Compound	Symmetry	Method	Remark	Result	observed
YMg2	Fd-3m, #227	r2SCAN	-	energy of formation -0.11 eV/atom	YMg2 (P63/mmc): formation enthalpy -36.01 kJ/mol (calorimetry)
Hf5Sn2B8	P-6m2, #187	r2SCAN	-	volume 12.6 Å³/atom	-
Ca9As2S6	Pnma, #62	r2SCAN	-	density 2.77 g/cm³; energy above competing phases 36 meV/atom; cohesive energy 4.59 eV/atom	-
Mg2CoCuSb2	P-4m2, #115	r²SCAN+rVV10	-	volume 18.8 Å³/atom	-
La2MgZrO6	P21/c, #14	HSE06	-	energy of formation -3.44 eV/atom	-
Ta2Mo3Te10	C2/m, #12	r²SCAN+D4	-	volume 26.5 Å³/atom	-
(31-1) Mg2Al4B2O11 surface	C2/c, #15	r2SCAN	perhaps lowered by a distortion	surface energy 1.11 J/m2	-
(101) VNi12CuZn2 surface	P4/mmm, #123	r2SCAN	on the VNi6Cu side of (101), next to Ni and V	barrier to splitting adsorbed N2 in r2SCAN 0.78 eV; barrier to splitting gaseous N2 in r2SCAN 0.14 eV; energy of N2's fragments side by side in r2SCAN -0.74 eV; transition-state energy for splitting N2 in r2SCAN 0.14 eV	-